AgGeNS (space group C2/c) was studied in r2SCAN meta-GGA, where its computed band-gap energy equals 0.94 eV. CuAl4Si (space group I4_1/amd) was studied in SevenNet-0 (machine-learned potential), where its VRH shear modulus G equals 16.61 GPa, its Young's modulus E in the Hill approximation equals 46.95 GPa, its elastic stiffness c11 equals 99.29 GPa, its elastic stiffness c12 equals 87.76 GPa, its elastic stiffness c13 equals 79.44 GPa and its elastic stiffness c33 equals 123.0 GPa. TiGeO4 (space group I-4m2) was studied in TASK, where its computed band-gap energy equals 3.18 eV. Mg6GeO8 (space group Fm-3m) (-1.5% biaxial strain in the (001) plane) was studied in r2SCAN0, where its computed band-gap energy equals 7.49 eV. CsHTe (space group P21/m) was studied in r2SCAN meta-GGA (remark: without LO-TO splitting), where its highest phonon wavenumber at q = 0 (without LO–TO splitting) equals 2072 cm-1. SrMn2Sb2 (space group P-3m1) (-1% (0001) biaxial strain) was studied in r2SCAN meta-GGA (remark: not the ground state; doubtful: it relaxed to a cell whose proportions differ from the given one's by over 8%), where its lowest optical phonon frequency at Γ (imaginary shown as negative) equals 63.43 cm-1. Within r2SCAN meta-GGA, CsRbPdH4 (space group P-4n2) is found to have a computed band-gap energy of 3.26 eV. VS2 (space group P6_3mc) was studied in GGA-PBEsol (remark: doubtful: it includes the strain energy of another functional's geometry), where its ΔE_f equals -0.93 eV per atom. Within r2SCAN meta-GGA, TaV5 (space group C2/m) is found to have a cell volume per atom of 14.1 Å³/atom. GaAl3As3Sb (space group Pmm2) was studied in PET-MAD-S 1.6 (machine-learned potential), where its elastic Debye temperature θ_D equals 333.8 K. MgCoGe (space group P4/nmm) (+1.5% (001) biaxial strain) was studied in rev-vdW-DF2, where its cell volume per atom equals 15.6 Å³/atom. Within PET-OMat-S (machine-learned potential), cubic diamond (C) (uniaxial [110] strain of -1%) is found to have an E(ε) − E(0) of 2.092 meV/atom and an axial stress under uniaxial loading (tensile positive) of -11.55 GPa. AgCuF6 (space group R-3) (+1.2% (11-20) biaxial strain) was studied in GGA-PBEsol, where its lowest optical phonon frequency at Γ (imaginary shown as negative) equals 78.87 cm-1. Within r2SCAN meta-GGA, AgSn2Te3 (space group Immm) is found to have a unit-cell parameter a of 4.368 Å, a lattice constant b of 6.156 Å, a unit-cell edge length c of 13.03 Å, a density of 6.904 g/cm3, an average nearest-neighbor distance of 3.054 Å and a distance from silver to the closest atom in its first coordination shell of 3.028 Å. RbBeCl3 (space group Cmc21) (+0.8% uniaxial strain along [001]) was studied in r2SCAN meta-GGA (remark: doubtful: two programs disagree under PBEsol), where its lattice constant b equals 13.53 Å. Within HISS, Sc2AgAl (space group Cmcm) is found to have a computed band-gap energy of 0.00 eV. Cs3Ag3As2 (space group R-3m) (lattice fixed to that of Cs3Ag3P2) was studied in HSE06 hybrid DFT, where its computed lowest direct band-gap energy E_dir equals 2.107 eV. Within DD-PBE0, AsSeCl (space group C2/m) (at 2 GPa) is found to have a computed band-gap energy of 1.47 eV. 4H-SiC (space group P6_3mc) (P63mc symmetry prior to optimization) was studied in r2SCAN meta-GGA (remark: without LO-TO splitting), where its highest phonon wavenumber at q = 0 (without LO–TO splitting) equals 928 cm-1. Measurements on SiC (3-layer polytype, F-43m) find a highest zone-centre phonon of 795 cm⁻¹ (Raman). Within rVV10, CrSeTe (space group P3m1) (remark: without LO-TO splitting) is found to have a highest phonon wavenumber at q = 0 (without LO–TO splitting) of 235 cm-1. Within r2SCAN+SOC, BaAu2GaGe (space group I-4m2) (-1.5% (110) biaxial strain) is found to have a density of states N(E) averaged over approximately E_F ± 0.2 eV of 0.427 states/eV per atom, an E(ε) − E(0) of 2.258 meV/atom and a mean in-plane stress σ_∥ (positive = tensile) of -1.049 GPa. TaMo2Pt (space group Ama2) was studied in r2SCAN meta-GGA (remark: doubtful), where its excess enthalpy over a mechanical mixture of Pm-3n Mo3Pt and Pm-3n Ta3Pt equals -38.25 meV/atom. ZnGa2SnN4 (space group Pmm2) was studied in WC, where its computed band-gap energy equals 0.00 eV. ordered Mg0.5Hg0.5Se (space group I-42d) (uniaxial [001] strain of -2%) was studied in TM, where its cell volume per atom equals 27.4 Å³/atom. Y2Pd2PBiO2 (space group P4mm) was studied in mBEEF (remark: doubtful: it includes the strain energy of another functional's geometry), where its ΔE_f equals -1.97 eV per atom. Within rev-vdW-DF2, Bi2S2Te (space group C2/m) (+1.5% uniaxial strain along [100]) is found to have a lowest optical phonon frequency at Γ (imaginary shown as negative) of 46.00 cm-1. V4TiC4 (space group I4/m) was studied in GGA-PBEsol, where its ΔE_f equals -0.68 eV per atom. Within r2SCAN meta-GGA, CaAuLi (space group Cm) is found to have a cell volume per atom of 21.9 Å³/atom. Within MACE-MPA-0 (machine-learned potential), LiHfPtGa (space group F-43m) is found to have a polycrystalline longitudinal elastic wave velocity v_l of 4.543 km s⁻¹, an aggregate shear-wave velocity V_S of 2.269 km s⁻¹ and an elastic Debye temperature θ_D of 304.1 K. Within HSE06 hybrid DFT, B2PAs (space group P-4m2) (remark: without LO-TO splitting) is found to have a highest phonon wavenumber at q = 0 (without LO–TO splitting) of 786 cm-1. Within HISS, Rb2PbCd2S4 (space group C2/m) is found to have a computed band-gap energy of 2.79 eV. CsRhTe2 (space group R-3m) was studied in HSE06 hybrid DFT, where its ΔE_f equals -0.79 eV per atom.